Simulation summary

Formula	Space group	System	Functional	Remark	Result	experiment
Y2ScAsN4	Pmm2	-	SCAN	doubtful: it includes the strain energy of another functional's geometry	formation energy -1.2 eV/atom	-
intermetallic Ag2CuAl	P2/m	-	PET-MAD-S 1.6 (machine-learned potential)	-	energy relative to the Cm ordering with 100% unlike pairs 13.13 meV atom⁻¹	-
AsIn6P5	C222	(001) in-plane biaxial strain of +1%	DFT-PBEsol	-	strain-induced change in total energy 1.266 meV atom⁻¹; average of the two in-plane principal stresses (tension taken as positive) 0.845 GPa	-
GaAs (gallium arsenide)	-	under uniaxial strain of -3% in the [111] direction	DFT-PBE	without LO-TO splitting	ω_max(Γ) 264 1/cm	unstrained GaAs (F-43m): highest zone-centre phonon = 268.2 cm⁻¹ (far-infrared ellipsometry)
Ti3NiSi4	Pm	+1.5% uniaxial strain along [010], other dimensions held	DFT (LDA)	-	near-Fermi-level density of states (DOS, window half-width ≈ 0.2 eV) 0.494 states/eV per atom; strain-induced change in total energy 1.968 meV atom⁻¹; longitudinal stress in uniaxial tension (+) or compression (−) 3.385 GPa	-
AsI3	R-3	under uniaxial strain of +2% in the [1-100] direction	LAK	-	computed energy band gap 2.4 eV	unstrained AsI3 (R-3): band gap = 2.54 eV (single crystal, linear extrapolation to 0 K)
MAX-phase CGeTi2	-	under uniaxial strain of -1.5% in the [0001] direction	DFT-PBE	doubtful: it includes the strain energy of another functional's geometry	strain-induced change in total energy 5.426 meV atom⁻¹	-
Al4O5	Cmcm	-	DFT-PBEsol	-	computed energy band gap 1.1 eV	-